Calculations on SnPb$_{2}$SiCGe$_{3}$ [Amm2, #38] with r2SCAN yield a computed VBM–CBM gap of 0.00 eV.

With PBE, we obtain for the (11$\bar{2}$0) facet of Ga$_{3}$P$_{2}$As [P3m1, #156] (film thickness 7.7 Å) a computed VBM–CBM gap of 1.10 eV.

With PBE0@PBE, we obtain for an ultrathin sheet of Sn$_{2}$SSe$_{3}$ [Pm, #6] (2-layer) a computed VBM–CBM gap of 2.00 eV.

Calculations on the (11$\bar{2}$0) facet of Mg$_{2}$Hg$_{2}$S$_{3}$Se [R3m, #160] (film thickness 8.4 Å) with PBE+D3(BJ) yield a computed VBM–CBM gap of 1.66 eV.

Calculations on the (110) surface of 3C-SiC [F-43m] (9.3 Å film, hydrogen-capped) with HSE06 yield a computed VBM–CBM gap of 2.98 eV. When bulk SiC (3C, F-43m) is measured, the band gap is 2.2 eV (298 K).

With HSE06, we obtain for the (100) surface of Sc2GaN3 [Cmc21] (16.1 Å film) a computed VBM–CBM gap of 1.86 eV.

With HSE06@PBE, we obtain for the (001) facet of monoclinic HfO$_{2}$ (film thickness 10.4 Å) a computed VBM–CBM gap of 5.56 eV. In experiments on bulk HfO2 (monoclinic, P21/c), the band gap is 5.7 eV.

Calculations on the (110) surface of Pb2OFCl [Cmme] (5.3 Å film) with PBEsol yield a computed VBM–CBM gap of 2.97 eV.

Calculations on Cu4SO [P-43m] with PBE+U yield a computed VBM–CBM gap of 1.44 eV.

With HSE06@PBE, we obtain for CdSnI$_{4}$ [C2/m, #12] a computed VBM–CBM gap of 2.24 eV.

Calculations on the (11$\bar{2}$0) facet of SrCdF$_{4}$ [R$\bar{3}$m, #166] (film thickness 5.9 Å) with LDA yield a computed VBM–CBM gap of 3.78 eV.

Calculations on the (11$\bar{2}$0) facet of ScInAl$_{2}$N$_{4}$ [P3m1, #156] (film thickness 6.6 Å) with B3LYP yield a computed VBM–CBM gap of 2.92 eV.

Calculations on Cd$_{3}$ZnTe$_{2}$Se$_{2}$ [Amm2, #38] with HSE06@PBE yield a computed VBM–CBM gap of 1.18 eV.

With PBEsol, we obtain for the (100) facet of Zn$_{3}$SSe$_{2}$ [Cmc2$_{1}$, #36] (film thickness 5.9 Å) a computed VBM–CBM gap of 2.49 eV.

Calculations on the (0001) facet of quartz (SiO$_{2}$) [P3$_{1}$21, #152] (film thickness 10.9 Å) with PW91 yield a computed VBM–CBM gap of 3.68 eV. When bulk SiO2 (hexagonal, P3121) is measured, the band gap is 8.9 eV (direct).

Calculations on the (010) facet of MgGeP$_{2}$ [Pna2$_{1}$, #33] (film thickness 12.2 Å) with r2SCAN yield a computed VBM–CBM gap of 1.68 eV. Experimentally, bulk MgGeP2 (sphalerite, F-43m) has a band gap of 2.0 eV.

With PBE, we obtain for the (010) facet of CoNiGeSi [Pmc2$_{1}$, #26] (film thickness 11.8 Å) a computed VBM–CBM gap of 0.00 eV.

Calculations on InGa$_{2}$AlO$_{6}$ [R3, #146] with B3LYP yield a computed VBM–CBM gap of 4.76 eV.

Calculations on HfSnGeSiO$_{8}$ [P$\bar{1}$, #2] with r2SCAN yield a computed VBM–CBM gap of 2.91 eV.

With PBEsol, we obtain for ScAlN$_{2}$ [R$\bar{3}$m, #166] a computed VBM–CBM gap of 0.70 eV.

With GW (G0W0 from PBE), we obtain for AlGaF6 [R-3] a computed VBM–CBM gap of 10.17 eV.

With PBEsol, we obtain for the (110) facet of Fe$_{2}$CoAu [Pmmm, #47] (film thickness 6.4 Å) a computed VBM–CBM gap of 0.00 eV.

Calculations on the (100) facet of Ga$_{2}$Te$_{5}$ [I4/m, #87] (film thickness 11.8 Å) with r2SCAN yield a computed VBM–CBM gap of 1.19 eV. Measurements on Ga2Te5 (I4/m) find a smallest direct gap of 1.36 eV (film, optical absorption corrected for scattering).

With PBEsol, we obtain for the (010) facet of TiNbMo$_{2}$ [Imm2, #44] (film thickness 8.9 Å) a computed VBM–CBM gap of 0.00 eV.